Task: estimate the PBE+D3(BJ) result for 2H-SnS2.
Answer: volume 22 Å³/atom

Q: What does PET-MAD-S 1.6+D3(BJ) (machine-learned potential) give for ordered Mg0.5Cd0.5Te (P3m1)?
A: The mean lattice thermal conductivity at 300 K is 4.986 W/(m K), the lattice thermal conductivity across the c axis at 300 K is 5.150 W/(m K), the lattice thermal conductivity along the c axis at 300 K is 4.660 W/(m K) and the mean lattice thermal conductivity at 300 K with a single isotope of each element is 5.102 W/(m K).

Task: estimate the PBEsol result for alpha′-Ag3In (at p = 2.5 GPa).
Answer: mean Fermi velocity 12.40 10⁵ m/s, shear modulus (Hill average) 30.30 GPa, Young's modulus (Hill average) 83.75 GPa, elastic constant C11 136.0 GPa, elastic constant C12 109.2 GPa and elastic constant C44 51.85 GPa
Experimentally, Ag3In (alloy, P63/mmc) at ambient pressure has a Young's modulus of 82.3 GPa (303 K, nanoindentation).

Task: estimate the PET-OMAD-S (machine-learned potential) result for Ta2MoN3 (tantalum molybdenum nitride) (P-6m2) (remark: without LO-TO splitting).
Answer: highest zone-center phonon frequency 583 cm-1

Q: What does HSE06@PBE give for KZnAs (P-6m2)?
A: The theoretical band gap is 1.1 eV.

Q: What does PET-OMAD-S (machine-learned potential) give for SnCdZnTe3 (P3m1)?
A: The volume is 35 Å³/atom.

Q: What does LDA give for the La-Ga compound LaGa6 (Pm-3m)?
A: The volume is 27 Å³/atom.

Q: What does PET-OMAD-S (machine-learned potential) give for 2H-Ge (at p = 6 GPa)?
A: The bulk modulus is 90 GPa.
Experiment gives Ge (Fd-3m) at ambient pressure a bulk modulus of 77 GPa (experimental reference value).